Compound	Symmetry	System	experiment	Functional	Result
ordered Ga0.5Al1.5AsBi	P3m1, No. 156	on the lattice of GaAl3As2Sb2	-	PET-MAD-S 1.6 (machine-learned potential)	softest optical mode frequency at q = 0 (negative if unstable) 32.66 cm-1
titanium dioxide-II	-	-	TiO2 (Pbcn): optical gap = 3.18 eV (nanostructure, roughly, taken as an indirect gap, at an unstated temperature, by EELS and diffuse reflectance, on a nanocrystalline powder)	DFT-LDA	calculated energy band gap 2.64 eV